Crystal	Symmetry	Case	Method	Remark	Result	experiment
Hf5S2Se8	P-3m1	-	HSE03	-	calculated electronic band gap 0.8 eV	HfS0.4Se1.6 (alloy, CdI2-type layered hexagonal, P-3m1): band gap = 1.35 eV (300 K, optical absorption)
B2 MgSc	Pm-3m	-	MACE-MPA-0 (machine-learned potential)	-	volume 23 Å³ per atom	-
Mg2CdZnO4	P4/mmm	biaxially strained by -1.5% in the (100) plane	PBE	-	c-axis length 4.388 angstrom; density ρ 5.537 g/cm³; mean NN distance 2.194 angstrom; shortest O–neighbor distance in the first coordination shell 2.194 angstrom; longest O–neighbour distance in the first coordination sphere 2.261 angstrom; out-of-plane strain normal to (100) 1.505 %	-
W2Mo2GeSi7	P4mm	biaxially strained by +2.4% in the (001) plane	r2SCAN	-	calculated electronic band gap 0.0 eV	-
CdNi2O4	I41/amd	-	BLYP	doubtful: it includes the strain energy of another functional's geometry	ΔE_f -1.0 eV per atom	-
calcio-olivine (dicalcium silicate)	-	biaxially strained by -1.5% in the (001) plane	PBEsol	-	hole effective mass (harmonic mean over directions) 3.341 m_0; E_strain 3.504 meV per atom; average of the two in-plane principal stresses (tension taken as positive) -2.509 GPa	-
hcp Co	P63/mmc	-	r2SCAN	-	volume 11 Å³ per atom	volume = 11.07 Å³/atom (diffraction)
V2HfCN2	P3m1	-	SevenNet-l3i5 (machine-learned potential)	without LO-TO splitting	ω_max(Γ) 736 cm^-1	-
InBPAs	P3m1	-	PET-OMat-S (machine-learned potential)	-	volume 20 Å³ per atom	-
Hf3TiO8	I-42m	-	PET-OMAD-S (machine-learned potential)	-	volume 11 Å³ per atom	-
InAl5N6	Cm	biaxially strained by -1.2% in the (100) plane	CHGNet 0.3.0 (machine-learned potential)	-	volume 11 Å³ per atom	-
Pb2SrP2O8	R-3m	in the Ba2SrP2O8 lattice	HSE06	-	calculated lowest direct band-gap energy E_dir 5.372 eV	-